DFT results

Cd6 Cu3 Ga4 Li1 S14 (space group C2) by HSE => theoretical band gap Eg 1.63 eV
Ca2Zr3O8 (space group R-3m) by HSE => theoretical band gap Eg 5.35 eV
Al1 Sc9 (space group Amm2) by r²SCAN => theoretical band gap Eg 0.00 eV
PbCu16Be7Ge8Te32 (space group P-4) by HSEsol => theoretical band gap Eg 0.35 eV
Li1 Mg1 Na1 Si1 Te4 (space group P21/c) by HSE => theoretical band gap Eg 2.36 eV
H4 Li2 O6 Te1 (space group C2/m) by r²SCAN+rVV10 => theoretical band gap Eg 3.51 eV
Sc2GeO5 (space group Pnnm) by HSE => theoretical band gap Eg 6.06 eV
Bi1 O1 (space group R-3m) by HSE => theoretical band gap Eg 0.07 eV
Ag2 O11 Ta4 (space group R-3c) by evGW0 => theoretical band gap Eg 4.60 eV [observed: band gap 3.9 eV (powder)]
Ba2 H1 Lu1 O3 (space group P4/nmm) by HSE => theoretical band gap Eg 4.65 eV
Ba1 O5 Si2 (space group P3121) by HSE => theoretical band gap Eg 5.93 eV
La1 Mo2 O8 Tl1 (space group I-4) by HSE => theoretical band gap Eg 3.34 eV
CuGaHfS3 (space group Cmcm) by DD-r²SCANH with spin-orbit coupling => theoretical band gap Eg 1.39 eV
Ag8 Al6 F32 In1 Mo1 (space group P-1) by HSE => theoretical band gap Eg 2.48 eV
Co1 F12 Li1 Mg4 (space group P21/m) by HSE => theoretical band gap Eg 5.31 eV
Tl2Nb2O7 pyrochlore by r²SCAN+rVV10 => theoretical band gap Eg 0.00 eV
chalcopyrite CuInS2 (space group I-42d) by r²SCAN+rVV10 => theoretical band gap Eg 0.37 eV [observed: band gap 1.43 eV (chalcopyrite)]
Cu3 O4 Ti1 (space group C2/m) by HSE => theoretical band gap Eg 2.14 eV [observed: Cu3 O4 Ti1 (phase not stated): optical gap 2.15 eV (powder, Tauc plot with exponent 1/2, UV-Vis DRS Tauc plot)]
Cu5 Na1 S3 (space group Cmcm) by r²SCANh => theoretical band gap Eg 0.78 eV [observed: Cu5 Na1 S3 (P6322): optical gap 0.49 eV (hydrothermally synthesised, diffuse reflectance)]
Al9 Ba1 Cs1 Mg7 N16 Sr2 (space group P1) by HSE => theoretical band gap Eg 3.59 eV
B1 F4 Ga1 (space group Pnma) by DD-r²SCANH with spin-orbit coupling => theoretical band gap Eg 8.29 eV
Cu6 S2 Te1 (space group Fd-3m) by HSE => theoretical band gap Eg 0.60 eV
tetragonal CaTiO3 perovskite by HSE => theoretical band gap Eg 3.84 eV [observed: CaTiO3 (orthorhombic, Pnma): band gap 3.6 eV]
Ba3Nb2VO9 (space group P-3m1) by HSE => theoretical band gap Eg 0.54 eV